Computed values

According to DD-RSH-CAM, lead incorporated on the germanium sublattice in chalcopyrite CdGeP$_{2}$ (1 in 8) has a calculated maximum bandgap in the neighbourhood of the Fermi energy of 1.282 eV and a calculated gap between the highest occupied and lowest unoccupied levels of 1.282 eV. As measured, undoped CdGeP2 (I-42d) has a band gap of 1.72 eV.
At the PBEsol0 level, MgGeNb$_{2}$O$_{8}$ (space group Cm) shows a calculated maximum bandgap in the neighbourhood of the Fermi energy of 5.548 eV and a calculated gap between the highest occupied and lowest unoccupied levels of 5.548 eV.
According to HSE06 hybrid DFT, cesium incorporated on the potassium sublattice in cubic KTaO$_{3}$ (25% Cs) has a calculated maximum bandgap in the neighbourhood of the Fermi energy of 3.417 eV and a calculated gap between the highest occupied and lowest unoccupied levels of 3.417 eV. When undoped KTaO3 (perovskite, Pm-3m) is measured, the band gap is 3.5 eV (approximate).
According to HSE06+D3(BJ), Ga$_{4}$Al$_{4}$Te$_{3}$Se$_{5}$ (space group P3m1) has a calculated maximum bandgap in the neighbourhood of the Fermi energy of 1.336 eV and a calculated gap between the highest occupied and lowest unoccupied levels of 1.336 eV.
At the r2SCAN+rVV10 level, antimony incorporated on the zirconium sublattice in K$_{2}$Li$_{2}$ZrTe$_{4}$ (space group C2) (1 in 4) shows a calculated maximum bandgap in the neighbourhood of the Fermi energy of 1.117 eV and a calculated gap between the highest occupied and lowest unoccupied levels of 0.357 eV.
At the r2SCAN meta-GGA level, Rb2NaAsF6 (space group Fm-3m) shows a calculated maximum bandgap in the neighbourhood of the Fermi energy of 5.015 eV and a calculated gap between the highest occupied and lowest unoccupied levels of 5.015 eV.
At the HSE06+D3(BJ) level, beta-GaS shows a calculated maximum bandgap in the neighbourhood of the Fermi energy of 2.393 eV and a calculated gap between the highest occupied and lowest unoccupied levels of 2.393 eV. In experiments on it, the band gap is 2.5 eV.
According to GGA-PBEsol, gallium incorporated on the cadmium sublattice (site 1 of 5) in Cd$_{5}$Zn$_{3}$S$_{3}$Se$_{5}$ (space group P3m1) (5% Ga) has a calculated maximum bandgap in the neighbourhood of the Fermi energy of 0.256 eV and a calculated gap between the highest occupied and lowest unoccupied levels of 0.000 eV.